According to PBEsol, ZrSn5N8 (F-43m) has a crystallographic density Dx of 7.126 g/cm3, an avg. NN distance rNN of 2.120 Å, a lattice parameter a of 9.056 Å and a Zr-site bond length averaged over the 4 nearest neighbours of 2.083 Å.
According to rev-vdW-DF2, GaAlAsSb (R3m) has a crystallographic density Dx of 4.575 g/cm3, an avg. NN distance rNN of 2.534 Å, a lattice parameter a of 4.224 Å, a c-axis length of 20.68 Å and an As-site bond length averaged over the 4 nearest neighbours of 2.537 Å.
According to PBE+D3(BJ), W4S3Se5 (P3m1) (ordered, space group P3m1, 10% unlike pairs) has a crystallographic density Dx of 8.975 g/cm3, an avg. NN distance rNN of 2.483 Å, a lattice parameter a of 3.231 Å and a c-axis length of 25.10 Å.
According to PBEsol, Ir2RuCuAl8 (Cmmm) has a crystallographic density Dx of 6.359 g/cm3, an avg. NN distance rNN of 2.522 Å, a lattice parameter a of 5.562 Å, a b lattice parameter of 8.480 Å, a c-axis length of 8.470 Å and a Ru-site bond length averaged over the 10 nearest neighbours of 2.573 Å.
According to LDA, LaGe2 (P6/mmm) has a crystallographic density Dx of 6.936 g/cm3, an avg. NN distance rNN of 2.764 Å, a lattice parameter a of 4.360 Å, a c-axis length of 4.133 Å and a La-site bond length averaged over the 12 nearest neighbours of 3.257 Å. In experiments on LaGe2 (α-ThSi2 type, I41/amd), the density is 7.059 g/cm³ (pycnometric).
According to PBE, Cu2AuSn (Fm-3m) has a crystallographic density Dx of 11.21 g/cm3, an avg. NN distance rNN of 2.772 Å, a lattice parameter a of 6.402 Å and a Cu-site bond length averaged over the 8 nearest neighbours of 2.772 Å.
According to PBE, BaTiO3 (Amm2) has a crystallographic density Dx of 5.715 g/cm3, an avg. NN distance rNN of 2.069 Å, a lattice parameter a of 3.982 Å, a b lattice parameter of 5.808 Å, a c-axis length of 5.859 Å and a shortest Ti–X distance (X any atom) of 1.849 Å. In experiments on it, a = 3.984, b = 5.674, c = 5.692 Å (diffraction, on the paper's own axes). In experiments on BaTiO3 (P4mm), the density is 6 g/cm³ (300 K).
According to PBEsol, HfMoO5 (I4mm) has a crystallographic density Dx of 4.432 g/cm3, an avg. NN distance rNN of 1.855 Å, a lattice parameter a of 5.255 Å, a c-axis length of 9.619 Å and a Hf-site bond length averaged over the 5 nearest neighbours of 2.000 Å.
At the r²SCAN level, CsPbIF2 (P4/mmm) shows a crystallographic density Dx of 5.150 g/cm3, an avg. NN distance rNN of 2.863 Å, a lattice parameter a of 5.025 Å, a c-axis length of 6.448 Å and a F-site bond length averaged over the 2 nearest neighbours of 2.513 Å.
According to PBEsol, Pb2BiAsO6 (P4/mmm) has a crystallographic density Dx of 9.232 g/cm3, an avg. NN distance rNN of 2.169 Å, a lattice parameter a of 4.168 Å, a c-axis length of 8.225 Å and an As-site bond length averaged over the 2 nearest neighbours of 1.903 Å.
At the PBEsol level, Pb4Te3Se (Pm-3m) (-2% uniaxial strain along [110]) shows a crystallographic density Dx of 8.425 g/cm3, an avg. NN distance rNN of 3.165 Å, a distance from selenium to the closest atom in its first coordination shell of 3.165 Å, a longest Se–neighbour distance in the first coordination sphere of 3.176 Å and an avg. transverse strain εT of 0.672 %.
According to PBEsol, fcc La has a crystallographic density Dx of 6.845 g/cm3, an avg. NN distance rNN of 3.625 Å, a lattice parameter a of 5.127 Å and a La-site bond length averaged over the 12 nearest neighbours of 3.625 Å. As measured, La (Fm-3m) has a density of 6.15 g/cm³ (fcc, 293 K) and a = 5.3 Å (fcc).
According to PBE, CeAsO (P4/nmm) has a crystallographic density Dx of 7.298 g/cm3, an avg. NN distance rNN of 2.370 Å, a lattice parameter a of 3.660 Å, a c-axis length of 7.850 Å and an O-site bond length averaged over the 5 nearest neighbours of 2.564 Å.
At the PBE level, Al2B2N3Sb (Amm2) (at a pressure of 16 GPa) shows a crystallographic density Dx of 4.474 g/cm3, an avg. NN distance rNN of 1.680 Å, a distance from antimony to the closest atom in its first coordination shell of 2.365 Å, a longest Sb–neighbour distance in the first coordination sphere of 2.612 Å and a relative volume change of -23.60 %.
According to PBE, cubic VN has a crystallographic density Dx of 6.168 g/cm3, an avg. NN distance rNN of 2.060 Å, a lattice parameter a of 4.120 Å and a V-site bond length averaged over the 6 nearest neighbours of 2.060 Å. In experiments on it, the density is 6.13 g/cm³ (rock-salt (B1), theoretical density from lattice constant) and a = 4.14 Å (cF8).
At the PBE level, B1 ZrC shows a crystallographic density Dx of 6.601 g/cm3, an avg. NN distance rNN of 2.350 Å, a lattice parameter a of 4.701 Å and a Zr-site bond length averaged over the 6 nearest neighbours of 2.350 Å. In experiments on it, the density is 6730 kg/m³ and a = 4.702 Å (powder, Debye-Scherrer X-ray diffraction).
According to PBE, In2ZnO4 (R3m) has a crystallographic density Dx of 6.250 g/cm3, an avg. NN distance rNN of 2.086 Å, a lattice parameter a of 3.520 Å, a c-axis length of 26.66 Å and a mean distance between the In site and its first-shell neighbors of 2.194 Å.
According to PBE, FePdB2 (Amm2) has a crystallographic density Dx of 8.166 g/cm3, an avg. NN distance rNN of 1.996 Å, a lattice parameter a of 3.059 Å, a b lattice parameter of 3.086 Å, a c-axis length of 7.924 Å and a Pd-site bond length averaged over the 7 nearest neighbours of 2.301 Å.
At the LDA level, ZnAg3 (Cmmm) shows a crystallographic density Dx of 10.50 g/cm3, an avg. NN distance rNN of 2.765 Å and a Zn-site bond length averaged over the 12 nearest neighbours of 2.792 Å.
According to PBE+D3(BJ), TaReS2Se2 (P-6m2) has a crystallographic density Dx of 8.447 g/cm3, an avg. NN distance rNN of 2.490 Å, a lattice parameter a of 3.332 Å, a c-axis length of 12.05 Å and a Ta-site bond length averaged over the 6 nearest neighbours of 2.576 Å.
At the PBE level, SnGeC14 (Imm2) shows a crystallographic density Dx of 4.745 g/cm3, an avg. NN distance rNN of 1.614 Å, a lattice parameter a of 5.456 Å, a b lattice parameter of 5.730 Å, a c-axis length of 8.048 Å and a Sn-site bond length averaged over the 4 nearest neighbours of 1.957 Å.
According to PBEsol, Mg2LaNbO6 (Fm-3m) has a crystallographic density Dx of 4.106 g/cm3, an avg. NN distance rNN of 2.200 Å, a lattice parameter a of 8.476 Å and a Mg-site bond length averaged over the 12 nearest neighbours of 3.001 Å.
At the r²SCAN level, Sn2Pb3Si3 (P3m1) shows a crystallographic density Dx of 6.806 g/cm3, an avg. NN distance rNN of 2.746 Å, a lattice parameter a of 3.766 Å, a c-axis length of 18.74 Å and a Pb-site bond length averaged over the 4 nearest neighbours of 3.332 Å.
At the r²SCAN level, SrCaHfNbO6 (F-43m) shows a crystallographic density Dx of 6.178 g/cm3, an avg. NN distance rNN of 2.181 Å, a lattice parameter a of 8.104 Å and a Nb-site bond length averaged over the 6 nearest neighbours of 2.005 Å.
According to rev-vdW-DF2, Mo2Ta2TiSe10 (P3m1) has a crystallographic density Dx of 7.324 g/cm3, an avg. NN distance rNN of 2.575 Å, a lattice parameter a of 3.417 Å, a c-axis length of 31.20 Å and a Mo-site bond length averaged over the 6 nearest neighbours of 2.571 Å.
According to r²SCAN, KIn2CAs (P4mm) has a crystallographic density Dx of 4.492 g/cm3, an avg. NN distance rNN of 2.524 Å, a lattice parameter a of 4.337 Å, a c-axis length of 6.988 Å and an As-site bond length averaged over the 4 nearest neighbours of 2.783 Å.
According to PBEsol, Sn3C2Ge (Imm2) has a crystallographic density Dx of 6.478 g/cm3, an avg. NN distance rNN of 2.259 Å, a lattice parameter a of 3.753 Å, a b lattice parameter of 11.43 Å, a c-axis length of 5.413 Å and a mean distance between the Sn site and its first-shell neighbors of 2.221 Å.
According to r²SCAN, ScTaAg2Ga2 (Pmc2_1) has a crystallographic density Dx of 9.287 g/cm3, an avg. NN distance rNN of 2.611 Å, a lattice parameter a of 4.024 Å, a b lattice parameter of 7.919 Å, a c-axis length of 6.522 Å and a mean distance between the Ag site and its first-shell neighbors of 2.832 Å.
At the PBEsol level, Fe2OSe (R-3m) (remark: not the ground state) shows a crystallographic density Dx of 6.975 g/cm3, an avg. NN distance rNN of 2.216 Å, a lattice parameter a of 3.272 Å, a c-axis length of 15.92 Å and a Fe-site bond length averaged over the 6 nearest neighbours of 2.333 Å.
At the r²SCAN level, LiAuBr2 (R-3m) shows a crystallographic density Dx of 6.664 g/cm3, an avg. NN distance rNN of 2.805 Å, a lattice parameter a of 4.032 Å, a c-axis length of 19.32 Å and a Li-site bond length averaged over the 6 nearest neighbours of 2.779 Å.
At the PBE level, AlP2 (P6/mmm) shows a crystallographic density Dx of 3.110 g/cm3, an avg. NN distance rNN of 2.533 Å, a lattice parameter a of 4.091 Å, a c-axis length of 3.276 Å and a P-site bond length averaged over the 3 nearest neighbours of 2.362 Å.
At the r²SCAN level, GeSnCSe (R3m) (at a pressure of 2 GPa) shows a crystallographic density Dx of 6.225 g/cm3, an avg. NN distance rNN of 2.143 Å and a Ge-site bond length averaged over the 3 nearest neighbours of 1.942 Å.